{"compound": "orthorhombic potassium thioantimonate", "method": "r²SCAN+rVV10", "energy required to separate the solid into free neutral atoms [eV per atom]": 3.31}
{"compound": "hexagonal Sc₃In", "space_group": "P6₃/mmc, No. 194", "experiment": "saturation moment per atom = 0.038 μB (approximate)", "method": "r2SCAN", "net magnetization [μ_B/atom]": 0.47}
{"compound": "rhombohedral potassium iodate", "experiment": "KIO3 (P1): static permittivity = 16.85 (298 K, at 2 MHz)", "method": "PBE", "ε(0)": 9.3}
{"compound": "CeRhIn5", "space_group": "P4/mmm", "method": "BEEF-vdW", "ΔE_f [eV per atom]": -0.42}
{"compound": "sodalite-type Ca₄Al₆WO₁₆", "space_group": "I4̄3m, No. 217", "method": "vdW-DF2", "c33 [GPa]": 106, "c44 [GPa]": 51.7, "c66 [GPa]": 51.7}
{"compound": "tungsten oxytetrafluoride (WOF₄)", "space_group": "P1̄, No. 2", "experiment": "WOF4 (C2/m): formation enthalpy = -1394.4 kJ/mol (298.15 K)", "method": "PBE", "remark": "it relaxed far from the starting structure", "ΔE_f [eV per atom]": -2.60}
{"compound": "Li₂In₂SiSe₆", "space_group": "Cc, No. 9", "experiment": "volume = 25.07 Å³/atom (296 K, diffraction)", "method": "vdW-DF3-opt2", "volume [Å^3/atom]": 25.1}
{"compound": "orthorhombic perovskite sodium magnesium fluoride", "experiment": "volume = 11.16 Å³/atom (75 K, diffraction)", "method": "r²SCAN+D4", "volume [Å^3/atom]": 11.1}
{"compound": "CsVO3", "space_group": "Pbcm", "method": "MS2", "ΔE_f [eV per atom]": -2.42}
{"compound": "rhombohedral antimony telluride", "experiment": "highest zone-centre phonon = 165.3 cm⁻¹ (rhombohedral layered tetradymite type, single crystal, 300 K, Raman spectroscopy)", "method": "PET-OMat, harmonic, on a structure that the potential relaxed and DFT didn't", "remark": "without LO-TO splitting", "top zone-centre optical mode [1/cm]": 168}
{"compound": "tetragonal CsPb₂Br₅", "method": "MS2", "c33 [GPa]": 14.2, "c44 [GPa]": 8.0, "c66 [GPa]": 15.6}
{"compound": "sursassite (Mn₂Al₃Si₃O₁₁(OH)₃)", "method": "AM05", "remark": "in its own antiferromagnetic order", "net magnetization [μ_B/atom]": 0.00}